Simulation summary

1. GeO2 [P21/c]: a learned potential, at 300 K with vibrations, on a structure that the potential relaxed and DFT didn't finite-temperature volume V at room temperature (MLIP, vibrations included) 9.09 Å^3/atom [experiment: GeO2 (P42/mnm): volume = 9.20 Å³/atom (diffraction)]
2. monoclinic Al2W3N6 [Cm, No. 8]: a learned potential, at 300 K with vibrations, on a structure that the potential relaxed and DFT didn't finite-temperature volume V at room temperature (MLIP, vibrations included) 9.77 Å^3/atom
3. monoclinic ZrNbO3N [P2_1, No. 4]: a learned potential, at 300 K with vibrations, on a structure that the potential relaxed and DFT didn't finite-temperature volume V at room temperature (MLIP, vibrations included) 10.91 Å^3/atom